First-principles data

Co4SrBaP8 (P4/mmm), +3% (001) biaxial strain; hybrid DFT (HSE06); computed band-gap energy 0.00 eV
GaScYLaC (Pmmm); TM; average DOS within approximately ±0.4 eV of the Fermi level 0.530 states/eV per atom
MoTa2Se4 (C2/m); BEEF-vdW (remark: doubtful: it includes the strain energy of another functional's geometry); formation energy -0.50 eV per atom
AgNiBa6 (P-31c); DFT (r2SCAN); bulk modulus B 12 GPa
CoPtCu5 (R3m); DFT (PBEsol); average DOS within approximately ±0.2 eV of the Fermi level 0.521 states/eV per atom; near-EF spin polarization -35.92 %; largest on-site spin moment 1.615 μ_B
Co2MgCaSi2 (P-3m1); mBEEF (remark: doubtful: it includes the strain energy of another functional's geometry); formation energy -0.35 eV per atom
Al4AgCoSc2 (Amm2); DFT (r2SCAN); volumetric mass density 4.483 g/cm^3; average nearest-neighbour interatomic distance 2.524 Å; lattice parameter a 6.784 Å; unit cell dimension b 4.111 Å; c-axis lattice parameter 9.686 Å; average Co-site bond length (9 nearest neighbors) 2.610 Å
SnMn2Se4 (I-42m); MVS; magnetic moment 0.00 μ_B/atom
LuLaO3 (P3m1), under biaxial strain of +1.6% in the (11-20) plane, other dimensions fixed; DFT (r2SCAN); average nearest-neighbour interatomic distance 2.300 Å; smallest first-neighbour distance of lutetium 2.170 Å; longest center-to-vertex distance in the Lu coordination polyhedron 2.223 Å
C5H8O3S2 (P21/c), at 1 GPa; HSE06+D3; lattice parameter a 4.590 Å; unit cell dimension b 14.34 Å; c-axis lattice parameter 11.38 Å; volumetric mass density 1.623 g/cm^3; average nearest-neighbour interatomic distance 1.189 Å; smallest first-neighbour distance of carbon 1.088 Å [expt.: C5H8O3S2 (P21/c): a = 4.739, b = 14.784 Å (single crystal, 150 K, single-crystal X-ray diffraction, on the paper's own axes)]
Ir3MnLa2As4 (P-4m2); SevenNet-0 (machine-learned potential); atomic volume 19.2 Å³ per atom
LuMg4La3 (P4/mmm), +1.5% (001) biaxial strain; MACE-MPA-0 (machine-learned potential); atomic volume 30.2 Å³ per atom
Pt2Hf (I4/mmm); PET-OMAD-S (machine-learned potential); atomic volume 16.8 Å³ per atom
X2-Y2SiO5 (C2/c), +2% (001) biaxial strain; DFT (PBEsol); computed band-gap energy 4.70 eV [expt.: unstrained Y2SiO5 (C2/c): optical gap = 6.69 eV (8 K)]
CdGe2O2Cl2 (C2/m); r2SCAN+rVV10; atomic volume 19.0 Å³ per atom
Zr3Se (Cmcm), +4.5% [010] uniaxial strain, lateral dimensions fixed; hybrid DFT (HSE06); average DOS within approximately ±0.2 eV of the Fermi level 0.508 states/eV per atom; energy difference ΔE with respect to the unstrained lattice 25.57 meV/atom; longitudinal stress in uniaxial tension (+) or compression (−) 8.311 GPa